First-principles data

Within r2SCAN, K2MgGeTe4 (I-42m) (remark: without LO-TO splitting) is found to have a highest-frequency Γ mode without LO–TO splitting of 266 1/cm.
Within HSE06, Y2AgAuTe (P-6m2) (at 6 GPa) (remark: without LO-TO splitting) is found to have a highest-frequency Γ mode without LO–TO splitting of 211 1/cm.
Nb2H (C2/m) was studied in HSEsol (remark: without LO-TO splitting), where its highest-frequency Γ mode without LO–TO splitting equals 1933 1/cm.
La2Ag2O5 (C2/m) (at 4 GPa) was studied in r2SCAN (remark: without LO-TO splitting), where its highest-frequency Γ mode without LO–TO splitting equals 563 1/cm.
trigonal Cd$_{2}$HgMg$_{3}$Se$_{6}$ (P3m1) was studied in PET-MAD-S 1.6 (machine-learned potential) (remark: without LO-TO splitting), where its highest-frequency Γ mode without LO–TO splitting equals 319 1/cm.
Within r2SCAN, pyrite-type cadmium peroxide (remark: without LO-TO splitting) is found to have a highest-frequency Γ mode without LO–TO splitting of 873 1/cm.
Within PBEsol, NbSi (Pnma) (remark: without LO-TO splitting) is found to have a highest-frequency Γ mode without LO–TO splitting of 442 1/cm.
Within HSE06, tetragonal As$_{2}$KTa (I$\bar{4}$2d) (remark: without LO-TO splitting) is found to have a highest-frequency Γ mode without LO–TO splitting of 304 1/cm.
Within SevenNet-l3i5 (machine-learned potential), rhombohedral CsO$_{8}$RbS$_{2}$Sr (R3m) (remark: without LO-TO splitting) is found to have a highest-frequency Γ mode without LO–TO splitting of 1102 1/cm.
monoclinic Cd$_{2}$CsKPo$_{2}$S (Cm) was studied in PBEsol (remark: without LO-TO splitting), where its highest-frequency Γ mode without LO–TO splitting equals 311 1/cm.
Within SevenNet-0 (machine-learned potential), CsLiZrF6 (P312) (remark: without LO-TO splitting) is found to have a highest-frequency Γ mode without LO–TO splitting of 549 1/cm.
orthorhombic LaNiO$_{3}$ (Imma) (shear strain of +0.75% between the [010] and [001] directions) was studied in r2SCAN (remark: without LO-TO splitting), where its highest-frequency Γ mode without LO–TO splitting equals 606 1/cm.
Within r2SCAN, tetragonal InSr$_{4}$Zn (P4/mmm) (remark: without LO-TO splitting) is found to have a highest-frequency Γ mode without LO–TO splitting of 110 1/cm.
Within MACE-MPA-0 (machine-learned potential), tetragonal silver zinc phosphate (I$\bar{4}$) (remark: without LO-TO splitting) is found to have a highest-frequency Γ mode without LO–TO splitting of 946 1/cm.
trigonal S$_{3}$Se$_{5}$Sn$_{3}$Ti (P3m1) (+1.6% strain along [1$\bar{1}$00], no Poisson relaxation) was studied in r2SCAN+D3(BJ) (remark: without LO-TO splitting), where its highest-frequency Γ mode without LO–TO splitting equals 331 1/cm.
NbCrN (P4/nmm) (+1.5% shear strain between [100] and [001]) was studied in PBEsol (remark: without LO-TO splitting), where its highest-frequency Γ mode without LO–TO splitting equals 583 1/cm.
ZnPt2In (Pmm2) was studied in PBEsol (remark: without LO-TO splitting), where its highest-frequency Γ mode without LO–TO splitting equals 195 1/cm.
Within rVV10, monoclinic O$_{3}$SnTi (P2$_{1}$/m) (-1.2% equibiaxial strain in (010)) (remark: without LO-TO splitting) is found to have a highest-frequency Γ mode without LO–TO splitting of 754 1/cm. Measurements on unstrained O3SnTi (R-3) find a highest zone-centre phonon of 706 cm⁻¹ (powder, 300 K, Raman).
Within HSE06, tetragonal Au$_{4}$CuMg$_{2}$ (I4/mmm) (remark: without LO-TO splitting) is found to have a highest-frequency Γ mode without LO–TO splitting of 268 1/cm.
Within PBEsol, Bi2Ti4O11 (C2/m) (remark: without LO-TO splitting) is found to have a highest-frequency Γ mode without LO–TO splitting of 882 1/cm.
tetragonal B$_{2}$CS (I$\bar{4}$2d) was studied in r2SCAN (remark: without LO-TO splitting), where its highest-frequency Γ mode without LO–TO splitting equals 1012 1/cm.
Within r2SCAN+rVV10, Sn2As2Te5 (P-3m1) (-1% biaxial strain in the (0001) plane) (remark: without LO-TO splitting) is found to have a highest-frequency Γ mode without LO–TO splitting of 185 1/cm.
Within PET-OMat-S (machine-learned potential), tetragonal Ge$_{2}$PdTa (P4/nmm) (remark: without LO-TO splitting) is found to have a highest-frequency Γ mode without LO–TO splitting of 241 1/cm.
orthorhombic In$_{2}$O$_{8}$SbW (Cmmm) was studied in PBEsol (remark: without LO-TO splitting), where its highest-frequency Γ mode without LO–TO splitting equals 792 1/cm.